DFT results

With r2SCAN, we obtain for Ba12Br5F19 (space group P-62m) a shear modulus of 22 GPa and a Young's modulus (Y) of 57 GPa. Calculations on a (0001) slab of KC6 (space group P6_3/mmc) (differently terminated) with r²SCAN+rVV10 yield a work function φ of 2.5 eV. Calculations on MgWN2 (space group P-6m2) with r2SCAN yield an average volume per atom of 10 Å3/atom. With r2SCAN, we obtain for CaAuSb (space group F-43m) a net magnetization of 0.0 μB/atom. Calculations on TiN (spin-unpolarized) with r2SCAN yield an average volume per atom of 9 Å3/atom. Experimentally, TiN (Fm-3m) has a volume of 9.51 Å³/atom (diffraction). Calculations on SiC (space group Pbca) with an optimally tuned hybrid yield a calculated band gap of 3.9 eV. When SiC (phase not stated) is measured, the band gap is 3.23 eV (one of several polytypes). Calculations on a (010) slab of Y2OsPtAl2 (space group Pmc2_1) with r2SCAN yield a work function φ of 2.9 eV. Calculations on Li2Al3AsS4 (space group P1) with r2SCAN yield a volumetric mass density of 2.43 g cm⁻³ and an E_coh of 4.12 eV/atom. With r²SCAN+U+rVV10, we obtain for Fe2O(NO3)4 (space group Fdd2) a calculated minimum vertical gap between the valence and conduction bands of 2.59 eV. With r2SCAN, we obtain for a (001) slab of La3CBi (space group Pnma) a work function φ of 2.6 eV. With r2SCAN, we obtain for NbW2B (space group Pmmn) an average volume per atom of 14 Å3/atom. With r²SCAN+U+rVV10, we obtain for TlNi2GeO3(AsO4) (space group P-3) a bulk modulus B0 of 90 GPa.